Calculated properties

## NbVMo₂ (space group P4/mmm)
DFT (r2SCAN) results
e-ph resistivity at 300 K (I ∥ ab): 5.358 μΩ cm
phonon-limited electrical resistivity ρc at 300 K: 5.426 μΩ cm
λ: 0.311
mean free path of electrons at 300 K: 12.68 nm

## ordered CuTa₀.₅Nb₀.₅O₃ (space group C2/m)
DFT (r2SCAN) results
highest Γ-point phonon frequency of the simulation cell: 907.0 cm^-1
E_mix (ref. CuNbO₃ and CuTaO₃, both C2/m): 3.079 meV atom⁻¹

## Ta₂Al₃Pb (space group Fmmm)
PET-MAD-S 1.6 (machine-learned potential) results
incompressibility: 92 GPa

## ordered Ge₀.₅Si₀.₅C (space group P6̄m2), -0.5% strain applied along the [112̄0] axis
M11 results
theoretical lowest direct bandgap: 6.735 eV

## PtS₂Cl₆ (space group P1̄), pressure: 2 GPa
rVV10 results
remark: without LO-TO splitting
highest-frequency Γ mode without LO–TO splitting: 450 cm^-1

## Na₂YBiTe₄ (space group P2/m), biaxially strained by -1% in the (100) plane
evGW@r2SCAN results
theoretical bandgap energy: 2.3 eV

## Sr₃Al₂As₃P (space group C2), -1.2% strain applied along the [100] axis
hybrid DFT (HSE06) results
longest As–X distance (X = first-shell neighbor): 2.527 Å
average transverse strain: 0.323 %

## ZrAg₅Ga (space group P4/mmm)
r2SCAN+SOC results
mean density of states in a window of roughly ±0.2 eV centred on EF: 0.730 states/eV per atom

## LiYTe₂ (space group R3̄m)
DFT (r2SCAN) results
V/N: 29 Å3/atom

## Cs₂AgAuTe₂ (space group P6̄m2), -0.5% strain applied along the [0001] axis
DFT (r2SCAN) results
strain energy Es: 0.092 meV atom⁻¹
σ_uniaxial (tensile > 0): -0.158 GPa

## TiNbWAl (space group P4mm), pressure: 2.5 GPa
PET-MAD-S 1.6 (machine-learned potential) results
remark: without LO-TO splitting
highest-frequency Γ mode without LO–TO splitting: 312 cm^-1

## Mo₃Ru₂Cu₃ (space group Amm2)
hybrid DFT (HSE06) results
remark: doubtful: it includes the strain energy of another functional's geometry
E_form: 0.3 eV/atom

## Cu₂P (space group Fm3̄m)
PET-OMat-S (machine-learned potential) results
remark: without LO-TO splitting
highest-frequency Γ mode without LO–TO splitting: 276 cm^-1

## TaVGe (space group Fmmm)
vdW-DF-C09 results
theoretical bandgap energy: 0.0 eV

## cubic calcium difluoride, input symmetry Immm
DFT (LDA) results
V/N: 13 Å3/atom
expt.: volume 13.59 Å³/atom (diffraction)

## SbRh₃ (space group Pm3̄m), biaxially strained by +2.4% in the (001) plane
PBEsol+SOC results
frequency of the lowest Γ-point optical mode (negative values denote imaginary frequencies): 102.5 cm^-1

## NiTaO₄ (space group I4̄m2)
PBEsol+DMFT results
theoretical bandgap energy: 0.0 eV

## aluminium orthophosphate (space group F4̄3m), constrained to the AlVO₄ lattice
DFT (r2SCAN) results
frequency of the lowest Γ-point optical mode (negative values denote imaginary frequencies): 191.6 cm^-1

## Au₄Al₂Sn₃BiSb₂ (space group I4̄2m)
hybrid DFT (HSE06) results
V/N: 24 Å3/atom

## ordered Ta₀.₅Nb₀.₅WC (space group Pm)
SevenNet-0 (machine-learned potential) results
arithmetic mean of the Voigt and Reuss shear moduli: 81.62 GPa
polycrystalline Young's modulus (Hill): 222.6 GPa
Poisson's ratio (Voigt–Reuss–Hill average): 0.363
longitudinal sound speed in the polycrystalline material: 5.260 km/s
transverse sound velocity vt of the polycrystalline aggregate: 2.437 km/s
Debye temperature from elastic constants: 344.0 K

## B₂PSb (space group R3m), pressure: 8 GPa
OFR2 results
V/N: 14 Å3/atom

## barium zinc oxysulfide (space group P6₃mc)
DFT (r2SCAN) results
ρ_calc: 4.849 g/cc
average nearest-neighbor distance ⟨dNN⟩: 2.186 Å
cell length a: 4.057 Å
cell length c: 12.05 Å
average distance from the Zn site to its first coordination shell: 1.885 Å

## Co3CdN (space group Pm-3m)
PBEsol+DMFT results
largest paramagnetic-state d-shell local moment at long times: 0.782 Bohr magnetons
max. instantaneous d moment: 1.544 Bohr magnetons
effective mass enhancement: 2.844

## Co2RuAl3 (space group P4/mmm)
DFT (r2SCAN) results
frequency of the lowest Γ-point optical mode (negative values denote imaginary frequencies): 150.3 cm^-1

## TeSeO₆ (space group Pnn2)
DFT-PBEsol results
remark: doubtful
static dielectric constant κ: 12

## Ca₂PtO₄ (space group Cmmm)
DFT-PBEsol results
frequency of the lowest Γ-point optical mode (negative values denote imaginary frequencies): 117.1 cm^-1
average electronic part of the relative permittivity: 4.369
long-wavelength refractive index n∞ averaged over polarisation directions: 2.090

## AgTaO3 (space group C2/m)
M06-SX results
theoretical bandgap energy: 3.7 eV

## ordered Rb₀.₅Cs₀.₅Ag₂P (space group I4̄m2)
PET-OMat-S (machine-learned potential) results
E_form: -0.2 eV/atom

## La4Sc (space group R-3m)
rMS-RPBEl results
E_form: 0.0 eV/atom

## Be3MgSeTe3 (space group R3m), -2.4% uniaxial strain along [0001]
DFT (r2SCAN) results
strain energy Es: 4.996 meV atom⁻¹
σ_uniaxial (tensile > 0): -2.808 GPa

## InCdGaF6 (space group P312), +3.6% biaxial strain in the (0001) plane, other dimensions held
DFT (r2SCAN) results
average nearest-neighbor distance ⟨dNN⟩: 2.064 Å
smallest first-neighbour distance of gallium: 1.921 Å
longest Ga–X distance (X = first-shell neighbor): 1.921 Å

## CaRhCoP2 (space group I-4m2), +1.5% shear strain between [110] and [001]
hybrid DFT (HSE06) results
remark: doubtful: the cells may differ in a second way, such as a distortion that only some of them made, so their differences needn't come from the stated change
mean density of states in a window of roughly ±0.2 eV centred on EF: 0.321 states/eV per atom
spin polarization P close to the Fermi level: -0.33 %
highest spin moment of any atom: 1.660 Bohr magnetons
strain energy Es: -1.789 meV atom⁻¹
σ_shear: 0.794 GPa